{"compound": "cadmium zinc telluride Cd2ZnTe3", "space_group": "#119", "system": "pressurized to 1 GPa", "method": "Stillinger-Weber (force field)", "cell volume per atom [Å³ per atom]": 31.3}
{"compound": "AsIn6P5", "space_group": "#115", "method": "HSE06@PBE", "computed E_gap [eV]": 1.14}
{"compound": "AsIn3P2", "space_group": "#156", "method": "LDA (VWN)", "computed smallest direct gap [eV]": 0.160}
{"compound": "NaCl-type BrRb", "method": "r²SCAN", "mean clamped-ion dielectric constant": 2.407, "direction-averaged n(0)": 1.551, "extraordinary minus ordinary refractive index": 0.000, "measured": "electronic permittivity = 2.33 (rock-salt, square of optical refractive index), refractive index = 1.553 (powder, at 589 nm, grain immersion in white light)"}
{"compound": "AsBiCaMn", "space_group": "#139", "method": "GGA-PBE", "cell volume per atom [Å³ per atom]": 24.5}
{"compound": "cubic O3PbTi", "method": "GW (G₀W₀@PBE)", "computed smallest direct gap [eV]": 3.058}
{"compound": "La-Pd compound LaPd", "space_group": "#63", "method": "GGA-PBE", "D(E) averaged from about 0.2 eV below to about 0.2 eV above E_F [states/eV per atom]": 0.786, "Fermi velocity averaged over the Fermi surface [10⁵ m/s]": 4.761}
{"compound": "ordered GaTe0.5Se0.25S0.25", "space_group": "#156", "system": "(0001) plane strained biaxially by -1.2%", "method": "PBEsol+D3(BJ)", "E(ε) − E(0) [meV/atom]": 2.408, "mean in-plane stress σ_∥ (positive = tensile) [GPa]": -1.239}
{"compound": "zirconium tin sulfide ZrSn3S8", "system": "free-standing 2D crystal", "method": "LDA", "computed E_gap [eV]": 0.57}
{"compound": "titanium niobium oxide TiNbO4", "space_group": "#65", "system": "(100) plane strained biaxially by -3%", "method": "PET-OMAD-S (machine-learned potential)", "cell volume per atom [Å³ per atom]": 10.5}
{"compound": "lead lanthanum niobium oxide Pb2LaNbO6", "space_group": "#25", "method": "rev-vdW-DF2", "cell volume per atom [Å³ per atom]": 17.4}
{"compound": "NbWO4", "space_group": "Cmmm", "system": "-0.8% biaxial strain in the (100) plane", "method": "LDA", "distance from tungsten to the furthest atom in its first coordination sphere [Å]": 2.013, "strain perpendicular to the (100) plane [%]": 0.259}
{"compound": "gallium telluride GaTe", "system": "free-standing 2D crystal", "method": "r²SCAN", "frequency of the lowest Γ-point optical mode (negative values denote imaginary frequencies) [cm^-1]": 46.95}
{"compound": "In2Al3P5", "space_group": "Imm2", "system": "+1% biaxial strain in the (100) plane", "method": "GGA-PBEsol", "remark": "doubtful", "mean clamped-ion dielectric constant": 9.340}
{"compound": "lead titanium oxide Pb9TiO11", "space_group": "#75", "system": "(001) plane strained biaxially by -0.75%", "method": "HSE", "computed smallest direct gap [eV]": 2.704}
{"compound": "In2PAs", "space_group": "P-4m2", "method": "r²SCAN", "remark": "without LO-TO splitting", "highest-frequency Γ mode without LO–TO splitting [cm^-1]": 298}